First-principles data

HSE predicts that Tl6CdBr8 (space group #225) has a theoretical E_gap of 2.92 eV.

r²SCAN predicts that BiIn7V8O28 (space group C2) (remark: the magnetic order is undecided) has a largest atomic magnetic moment of 1.10 Bohr magnetons, a magnetization of 0.16 T and an energy of the lowest non-ferromagnetic order relative to the ferromagnetic state of 0.0 meV per magnetic atom.

r²SCAN predicts that GaSn2Bi (space group I-42d) has a ΔH_f of 0.04 eV atom⁻¹.

r²SCAN gives KSbClF3 (space group #61) a total magnetic moment per atom of 0.00 μB per atom.

r²SCAN predicts that the (11-20) surface of Zr3Ti2Al3 (space group #193) has a surface energy γ of 1.99 J/m^2.

r²SCAN predicts that VCrCo6 (space group P-6m2) has a total magnetic moment per atom of 0.43 μB per atom.

r²SCAN predicts that BaCa(O2)2 (space group #2) has a mass per unit volume of 4.42 g/cm³, an energy above the convex hull of competing phases of 73 meV/atom and a cohesive energy E_c of 4.61 eV atom⁻¹.

r²SCAN gives the (110) surface of CsAu3Si2 (space group #59) a surface energy γ of 0.53 J/m^2.

HSE predicts that Ag3Rh2IrS6 (space group C2/m) has a theoretical E_gap of 1.60 eV.

r2SCAN+rVV10 predicts that Pd3Te2 (space group #63) has a ΔH_f of -0.34 eV atom⁻¹.

HSE predicts that BiIn3S4 (space group #9) has a theoretical E_gap of 1.20 eV.

the study of a defect (r2SCAN, against HSE06's band edges) predicts that an O interstitial (O_i) in Sc3RhO6 (space group #148) has a defect formation energy at mid-gap under the most favorable growth conditions of 1.92 eV, an interstitial formation energy at mid-gap (elemental reference) of 0.65 eV and a defect formation energy at mid-gap on the lowest-energy site under the most favorable growth conditions of 1.92 eV.

GGA-PBEsol gives Pd6B (space group #15) an atomic volume of 13.7 A^3/atom.

r²SCAN predicts that the (0001) surface of Bi4Sb3Te (space group #164) has a ΔE_ads of undissociated CO2 at the r²SCAN level of -0.07 eV.

HSE predicts that TiW17Se36 (space group P-6m2) has a theoretical E_gap of 0.00 eV.

r2SCAN0 predicts that Sr23CuHf4O32 (space group #8) has an atomic volume of 17.1 A^3/atom.

r2SCAN+rVV10 predicts that La2EuO3 (space group P-3m1) has a G-modulus of 68 GPa and a Young's modulus E of 174 GPa.

r2SCAN, against HSE06's band edges predicts that H at an interstitial site (H_i) in Be2SnSiP4 (space group #82) has a donor level below the CBM of 0.44 eV, a depth of the deepest CTL from the closest band edge of 0.44 eV, an E_A − E_V of 1.20 eV and a defect formation energy of interstitial hydrogen in the +1 charge state for E_F at the top of the valence band of 0.92 eV.

r2SCAN+rVV10 predicts that Cs3Au3Bi2 (space group #166) has a total magnetic moment per atom of 0.00 μB per atom.

the study of doping limits (r2SCAN, against HSE06's band edges) gives K4CdV5O15Cl (space group #75) an E_CBM − E_pin for n-type doping of 0.06 eV.

PET-MAD, by classical dynamics at 300 K predicts that Sc2Zn3Ga3 (space group Pmmm) (temperature: 1600) has an α_L(300 K) from MD with a universal MLIP of 20.5 ppm/K.

r2SCANh predicts that HfSn7O8(SO4)8 (space group #2) has a ΔH_f of -1.64 eV atom⁻¹.

r²SCAN predicts that CuHg2AlTe4 (space group Pmn21) has an atomic volume of 31.1 A^3/atom.

revTPSS gives YCo4B (space group #191) a total magnetic moment per atom of 0.62 μB per atom. In the lab, it shows a saturation moment per atom of 0.443 μB.

LDA against the same mixture relaxed again predicts that Zr3Cd3O (space group Fd-3m) (compare: mixture) has a ΔE_LDA vs. competing-phase mixture of 24 meV/atom.

HSE predicts that Ti4GaAlN2 (space group #187) has a total magnetic moment per atom of 0.00 μB per atom.

r²SCAN predicts that the (001) surface of ScHfSi2 (space group Amm2) has a surface energy γ of 1.68 J/m^2.

evGW0 gives scheelite-type scandium vanadate (space group #88) a theoretical E_gap of 4.55 eV. Experimentally, ScVO4 (I41/amd) has an optical gap of 3.49 eV (77 K, lowest band of the luminescence excitation spectrum).

r2SCAN+U gives BaCu3Sn4O12 (space group #204) a G-modulus of 97 GPa and a Young's modulus E of 251 GPa.

r2SCAN+rVV10 predicts that CsTaWO6 (space group #74) has a mass per unit volume of 7.09 g/cm³, an energy above the convex hull of competing phases of 5 meV/atom and a cohesive energy E_c of 6.58 eV atom⁻¹.

r²SCAN predicts that the (100) surface of Sc6Ga2O (space group Fm-3m) (remark: on the Sc4O side of (100), with the saddle 0.14 eV below the gas) has a dissociative adsorption barrier of gas-phase H2 (r2SCAN) of 0 eV.

r²SCAN predicts that chalcopyrite CuBS2 has an elongation of the Wulff shape of 1.29, a particle flatness (Wulff model) of 1, a percentage of total facet area from the dominant form in the equilibrium morphology of 54 %, a ⟨γ⟩_Wulff of 0.41 J/m^2, a 5 nm particle formation energy of -0.397 eV atom⁻¹ and a Wulff shape sphericity Ψ of 0.89.